Formula  Symmetry  Case  Theory  Remark  Result  measured
B4NP2As  Pmm2  -  vdW-DF2  -  average electron effective mass 0.39 m0  -
MgTiRhGa  F-43m, No. 216  -  evGW0@r2SCAN  -  calculated band gap 1.21 eV  -
ordered AuBr0.5I0.5  P-421m, No. 113  -  r2SCAN+D3(BJ)  -  softest optical mode frequency at q = 0 (negative if unstable) 19.52 1/cm  -
AuBiS2  R-3m  -  GLLB-SC  -  calculated band gap 1.86 eV  -
BiSbS2O6F2  Pm, No. 6  -  SevenNet-0 (machine-learned potential)  -  E_form -1.51 eV per atom  -
Pb4MgSe5  R-3m  -  r2SCAN meta-GGA  -  average electron effective mass 0.24 m0  -
MgGeAs2O8  C2/m, No. 12  lattice fixed to that of MgGeP2O8  r2SCAN meta-GGA  -  low-frequency dielectric constant 8.7  -
Ni4MgSb  C2/m  -  MACE-MPA-0 (machine-learned potential)  doubtful  K_0 130 GPa  -
Cs2GeF4Br2  I4/mmm, No. 139  -  GGA-PBEsol  -  average electron effective mass 0.67 m0  -
cubic boron arsenide  -  pressurized to 6 GPa  AM05  -  mean electronic dielectric constant ε_∞ 9.659; static refractive index n(0) averaged over directions 3.108; birefringence (n_e − n_o) 0.000  BAs (F-43m) at ambient pressure: refractive index = 3.29 (at 657 nm, Fabry-Perot interference)
AgRb2GaF6  P-3m1, No. 164  -  r2SCAN meta-GGA  -  calculated smallest valence-to-conduction band gap at the same k-point 3.613 eV  -
Ti3Pd5  P4/mmm, No. 123  -  MEAM (force field)  -  softest optical mode frequency at q = 0 (negative if unstable) 80.11 1/cm  -